{"formula": "monoclinic InSbV₂O₈", "sg": "#3", "xc": "B3PW91", "theoretical E_g [eV]": 3.73}
{"formula": "triclinic ordered Si₀.₂₅Ge₀.₇₅SSe", "sg": "#1", "xc": "r2SCAN", "V/N [Å^3/atom]": 25.8}
{"formula": "rhombohedral Li₂PbGeCl₆", "sg": "#146", "xc": "EV93", "remark": "doubtful", "electron effective mass m* [m0]": 1.35}
{"formula": "tetragonal Cu₃AgCl₄", "sg": "#121", "case": "-1.6% biaxial strain in the (001) plane", "xc": "HSE06", "ε_zz (z normal to the (001) plane) [%]": 2.545}
{"formula": "tetragonal PbZnHg₂S₄", "sg": "#121", "xc": "HSE06", "remark": "doubtful: it includes the strain energy of another functional's geometry", "PbHg₃S₄–PbZn₃S₄ mixing energy (I-42m endmembers as reference) [meV per atom]": -8.258}
{"formula": "LiNbO3-type magnesium metasilicate", "measured": "MgSiO3 (R-3): highest zone-centre phonon 802 cm⁻¹ (powder, 293 K, Raman spectroscopy)", "xc": "PBEsol", "remark": "without LO-TO splitting", "highest-frequency Γ mode without LO–TO splitting [1/cm]": 832}
{"formula": "trigonal MnAl₂Pd₉", "sg": "#164", "xc": "LDA", "remark": "doubtful: it includes the strain energy of another functional's geometry", "MnPd₃–AlPd₃ mixing energy (Pm-3m endmembers as reference) [meV per atom]": 0.371}
{"formula": "In2SnTe2S3", "sg": "P1", "xc": "PBEsol", "electron effective mass m* [m0]": 0.21}
{"formula": "C54 titanium digermanide", "sg": "#70", "case": "-1% uniaxial strain along [001]", "xc": "PBEsol", "D(E) averaged from about 0.2 eV below to about 0.2 eV above E_F [states/eV per atom]": 0.348, "strain energy per atom [meV per atom]": 1.294, "stress along the uniaxial loading direction (positive for tension) [GPa]": -2.954}
{"formula": "orthorhombic KLiTlTaSe₄", "sg": "#23", "xc": "r2SCAN", "lowest Γ-point phonon frequency excluding acoustic modes (imaginary reported as negative) [1/cm]": 17.60, "⟨ε_∞⟩": 5.681, "n_avg (long-wavelength limit, mean over directions)": 2.384}
{"formula": "orthorhombic In₅N₂PAs₂", "sg": "#44", "xc": "N12", "formation energy per atom [eV per atom]": 0.11}
{"formula": "tetragonal Ti₃Mo₅", "sg": "#99", "xc": "PET-MAD-S 1.6 (machine-learned potential)", "formation energy per atom [eV per atom]": -0.09}